{"formula": "Ti4WCu3", "sg": "P4/mmm", "case": "-4.5% biaxial strain in the (100) plane", "xc": "r2SCAN", "V/N [Å^3/atom]": 14.5}
{"formula": "Mn2IrN", "sg": "P-6m2", "xc": "HSE06", "theoretical energy band gap [eV]": 0.00}
{"formula": "VSn", "sg": "I4/mmm", "xc": "PBEsol", "V/N [Å^3/atom]": 18.7}
{"formula": "Zr4In2AlGa", "sg": "Cmmm", "case": "+2% biaxial strain in the (001) plane, other dimensions held", "xc": "HSE06", "theoretical energy band gap [eV]": 0.00}
{"formula": "PtSnMoTe6", "sg": "P3m1", "xc": "HSE06", "remark": "doubtful: it includes the strain energy of another functional's geometry", "ΔHf [eV atom⁻¹]": -0.16}
{"formula": "Ga6TeSe2S3", "sg": "P3m1", "xc": "r2SCAN+D3(BJ)", "directional harmonic mean hole mass ⟨1/mh*⟩⁻¹ [m0]": 0.268}
{"formula": "NpSi2", "sg": "C2/c", "case": "+3.6% uniaxial strain along [010], other dimensions held", "xc": "LDA", "N(E) within ~0.4 eV of EF [states/eV per atom]": 2.002, "maximum spin magnetic moment on a single atom [μ_B]": 3.327}
{"formula": "Sr2As2O2S3", "sg": "C2/m", "xc": "EV93", "remark": "doubtful", "electron band mass [m0]": 0.45}
{"formula": "palladium diselenide", "sg": "Pa-3", "case": "under 15 GPa pressure", "xc": "PET-MAD-S 1.6 (machine-learned potential)", "V/N [Å^3/atom]": 17.7, "experiment": "PdSe2 (Pbca) at ambient pressure: volume 21.20 Å³/atom (diffraction)"}
{"formula": "Cu3AsTe4", "sg": "I-42m", "xc": "SOGGA", "theoretical energy band gap [eV]": 0.00}
{"formula": "ordered FeCo2In0.75Ga0.25", "sg": "Pm-3m", "xc": "r2SCAN", "total magnetic moment per atom [μ_B/atom]": 1.36}
{"formula": "Be2CuInTe4", "sg": "I-42m", "xc": "r2SCAN", "Debye temperature from elastic constants [K]": 254.9}